Compound  Space group  Case  Method  Calculated smallest direct band-gap energy Eg,dir [eV]  expt.
BaCu2GeS4  P3121  on the r2SCAN structure  PBE0  3.06  band gap 2.47 eV (powder)
ordered Ba0.6Sr0.4TiO3  C2/m  -  HSE  3.41  Ba0.6Sr0.4TiO3 (alloy, Pm-3m): smallest direct gap 3.55 eV (film, optical transmission)